{"compound": "W2SiGe", "space_group": "Cmmm", "method": "DFT-PBEsol", "volume [Å³ per atom]": 14.8}
{"compound": "Ag3AlB8", "space_group": "P6/mmm", "method": "MS-B86bl", "volume [Å³ per atom]": 10.0}
{"compound": "GaInS2", "space_group": "R3m", "method": "PET-OMAD-S (machine-learned potential)", "volume [Å³ per atom]": 21.1}
{"compound": "Al6P5Sb", "space_group": "P3m1", "method": "DFT-r2SCAN", "volume [Å³ per atom]": 21.9}
{"compound": "Hf3ZnN", "space_group": "Pm-3m", "method": "DFT-r2SCAN", "volume [Å³ per atom]": 16.7}
{"compound": "YPdP", "space_group": "P63/mmc", "system": "ε_biax = +2% in the (0001) plane", "method": "PET-OMat-S (machine-learned potential)", "volume [Å³ per atom]": 19.4}
{"compound": "KInH2F4", "space_group": "I422", "method": "DFT-r2SCAN", "volume [Å³ per atom]": 14.3}
{"compound": "Al2B3N5", "space_group": "I-4m2", "method": "DFT (LDA)", "volume [Å³ per atom]": 7.4}
{"compound": "Zr2TaAuN", "space_group": "P4/mmm", "method": "DFT-r2SCAN", "volume [Å³ per atom]": 16.8}
{"compound": "PbMg2HgTe4", "space_group": "P2/m", "method": "DFT-r2SCAN", "volume [Å³ per atom]": 29.4}
{"compound": "hcp Cd", "system": "-2.25% [11-20] uniaxial strain", "method": "DFT-PBEsol", "volume [Å³ per atom]": 20.8, "measured": "unstrained Cd (P63/mmc): volume 21.59 Å³/atom (diffraction)"}
{"compound": "VH", "space_group": "Cccm", "method": "DFT (LDA)", "volume [Å³ per atom]": 7.6}